{"compound": "Ge₂SeTe", "system": "two-dimensional crystal, +2% in-plane uniaxial strain perpendicular to the shortest lattice vector", "method": "PBE0@PBE", "electron affinity [eV]": 3.10}
{"compound": "thortveitite-type manganese(II) pyrophosphate", "lab value": "volume = 11.45 Å³/atom (diffraction)", "method": "SevenNet-0 (machine-learned potential)", "volume [Å³/atom]": 11.9}